Computed values

compound & symmetry & case & method & mean atomic volume [Å^3/atom] & lab value \\
\hline
MgAl₂SnO₆ & R32, no. 155 & - & MACE-MPA-0 (machine-learned potential) & 10 & - \\
B2 ZrRu & Pm3̄m, no. 221 & at 3 GPa & PBE & 17 & ZrRu (Pm-3m) at ambient pressure: volume 17.16 Å³/atom (diffraction) \\
tetragonal SiS2 & I-42d & - & r2SCAN & 22 & volume 21.34 Å³/atom (diffraction) \\
GaAlNAs & Pmm2 & -0.75% uniaxial strain along [100] & PBE & 17 & - \\
Ba₂PbGeF₁₂ & C2/m, no. 12 & - & PET-MAD-S 1.6 (machine-learned potential) & 15 & - \\
ReMoO₆ & P4/mmm, no. 123 & - & MACE-MPA-0 (machine-learned potential) & 14 & - \\
ordered Ge₀.₈Si₀.₂ & R3̄m, no. 166 & - & PBEsol & 22 & - \\
ordered MgSn₀.₅Si₀.₅N₂ & I4̄, no. 82 & +3% biaxial strain in the (100) plane & PBEsol & 13 & - \\
Nb₃Co₃Ge₂Si & P6̄, no. 174 & - & MACE-MPA-0 (machine-learned potential) & 14 & - \\
VW₃Ge₄Si₄ & Imm2, no. 44 & at 7.5 GPa & TPSS & 14 & - \\
As2O3 & P42/mcm & - & PBEsol & 13 & As2O3 (P21/c): volume 15.41 Å³/atom (diffraction) \\
PbZnS₂ & R3̄m, no. 166 & - & PBEsol & 20 & - \\
YNbSe4 & Cmc21 & at 1.5 GPa & PBE & 25 & - \\
In₂Ga₂NAs₃ & Pm, no. 6 & +1% biaxial strain in the (100) plane & PBEsol & 22 & - \\
PdSe & Fm-3m & - & r2SCAN & 18 & PdSe (P42/mbc): volume 19.50 Å³/atom (153 K, diffraction) \\
MgS & F4̄3m, no. 216 & +0.75% uniaxial strain along [111] & SevenNet-0+D3(BJ) (machine-learned potential) & 22 & unstrained MgS (Fm-3m): volume 17.61 Å³/atom (diffraction) \\